First-principles data

1. FeW3 (space group Fm-3m): MACE-MPA-0 (machine-learned potential) Hill-averaged shear modulus G$_{H}$ 99.28 GPa, Young's modulus E in the Hill approximation 265.8 GPa, elastic stiffness c11 382.1 GPa, elastic stiffness c12 221.5 GPa, elastic stiffness c44 114.4 GPa, ν$_{VRH}$ 0.339
2. LaYSc$_{2}$O$_{6}$ (space group No. 146): HSEsol theoretical band gap 5.77 eV
3. ordered GeS$_{0.5}$Se$_{1.5}$, free-standing 2D crystal: PBE+D3(BJ) (remark: doubtful) vacuum work function 5.73 eV
4. ordered Mg$_{2}$Ge$_{0.5}$Si$_{0.5}$O$_{4}$ (space group No. 46), neutral $\mathrm{V_{Mg}}$ defect (site 3 of 4), 28-atom host supercell, chemical potentials taken from the elemental phases: GGA-PBE ΔE$_{f}$ 8.46 eV
5. CoCuTe$_{4}$ (space group No. 14), (001) surface, d$_{slab}$ = 6.3 Å: GGA-PBE vacuum work function 4.58 eV
6. GeSb$_{2}$Se$_{2}$Te$_{2}$ (space group No. 160): rVV10 enthalpy of formation -0.17 eV per atom
7. ordered NaBiSe$_{0.5}$S$_{1.5}$ (space group No. 44): DFT-LDA (remark: doubtful: the k-points may have missed a band edge, or a crossing of bands) theoretical band gap 0.58 eV
8. W$_{2}$MoSi$_{6}$ (space group No. 12), (100) surface, d$_{slab}$ = 17.8 Å: GGA-PBE vacuum work function 4.75 eV
9. IrCoNiSi$_{6}$ (space group No. 156): PET-OMat-S (machine-learned potential) enthalpy of formation -0.43 eV per atom
10. FeB-type titanium monosilicide (space group No. 62), (100) surface, d$_{slab}$ = 13.1 Å: PET-OMat-S (machine-learned potential) E$_{surf}$ 2.27 J/m2
11. fluorite-type CoSi2 (space group Fm-3m), (111) surface, 12.3 Å film: r²SCAN mean nearest-neighbor separation 2.281 Å, film thickness (nucleus to nucleus) 10.44 Å, minimum nearest-neighbour distance 2.264 Å
12. ordered Ta$_{0.5}$Nb$_{0.5}$P (space group No. 5): LAK (remark: doubtful: it includes the strain energy of another functional's geometry) enthalpy of formation -1.00 eV per atom
13. SnZr$_{3}$O$_{4}$F$_{6}$ (space group No. 225): GGA-PBEsol electron effective mass 0.96 m0
14. VAu$_{4}$ (space group No. 87): GGA-PBEsol electronic density of states near the Fermi level (within about 0.2 eV) 0.867 states/eV per atom, near-E$_{F}$ spin polarization 72.00 %, largest atomic spin magnetic moment 1.683 Bohr magnetons; vs observed: ordered moment 1 μB (for V, pulsed-field magnetization)
15. MoRe3S4Te4 (space group R3m): GGA-PBE (remark: doubtful) electronic density of states near the Fermi level (within about 0.4 eV) 0.254 states/eV per atom
16. beta-silicon nitride, (0001) surface, d$_{slab}$ = 5.9 Å: r²SCAN CBM depth below vacuum 3.70 eV; vs observed: Si3N4 (amorphous): electron affinity 2.1 eV
17. LiAg$_{2}$Ge (space group No. 225): GGA-PBE enthalpy of formation -0.17 eV per atom
18. InGaS3 (space group R3c): GGA-PBE harmonic average of the effective mass of holes over crystal directions 0.630 m0
19. MgSc4CdAl2 (space group R-3m), neutral Al-on-Cd antisite, 32-atom cell: DFT-LDA average nearest-neighbor outward relaxation at the defect site -0.034 Å, maximum host-atom displacement 0.035 Å
20. thortveitite-type manganese pyrovanadate, (010) surface, d$_{slab}$ = 4.3 Å: MACE-MPA-0 (machine-learned potential) E$_{surf}$ 0.83 J/m2
21. zinc-blende gallium bismuthide (space group No. 216), (110) surface, d$_{slab}$ = 9.1 Å: GGA-PBE E$_{vac}$ − E$_{VBM}$ 4.05 eV
22. NbNO (space group No. 109), (110) surface, d$_{slab}$ = 8.4 Å: GGA-PBE theoretical smallest direct gap 1.736 eV; vs observed: NbNO (P21/c): band gap 2.1 eV (film)
23. Ga$_{2}$AlN$_{3}$ (space group No. 44), (010) surface, d$_{slab}$ = 4.7 Å: HSE06@PBE theoretical band gap 2.50 eV; vs observed: Ga2AlN3 (alloy, P63mc): band gap 4.09 eV (film, photoluminescence peak)
24. CdI2 (space group R3m), sheet, 2 layers: PBE+D3(BJ) harmonic average of the effective mass of holes over crystal directions 0.631 m0
25. W$_{2}$MoN$_{3}$ (space group No. 187), $\mathrm{Ta_{W}}$ defect, on 1 of 8 sublattice sites: GGA-PBEsol electronic density of states near the Fermi level (within about 0.4 eV) 0.437 states/eV per atom
26. rock-salt HfC (space group Fm-3m), (001) surface, 7.0 Å film: GGA-PBEsol vacuum work function 3.98 eV; vs observed: HfC (Fm-3m): work function 3.47 eV (298 K)
27. beta-germanium nitride, (0001) surface, d$_{slab}$ = 7.7 Å: HSE06@PBE theoretical band gap 2.05 eV
28. Hf3NbN4 (space group Pm-3m), Zr substituting for Hf, 1 in 12: GGA-PBE unit-cell edge length a 4.517 Å, average distance from the dopant site to its 6 nearest neighbors 2.291 Å, per-atom volume change ΔV/V$_{0}$ 0.229 %
29. hexagonal cadmium telluride, (10$\bar{1}$0) surface, d$_{slab}$ = 4.0 Å: HSE06@PBE theoretical band gap 2.47 eV; vs observed: CdTe (P63mc): band gap 1.47 eV (film, UV-Vis absorption)
30. K2AgSb (space group Cmcm): GGA-PBE volume per atom 35.3 Å³/atom; vs observed: K2AgSb (C2221): volume 33.97 Å³/atom (diffraction)
31. In2NAs (space group R3m), (11-20) surface, 7.7 Å film: GGA-PBEsol CBM depth below vacuum 4.50 eV
32. PdPb$_{4}$ (space group No. 68): PET-MAD-S 1.6 (machine-learned potential) enthalpy of formation -0.16 eV per atom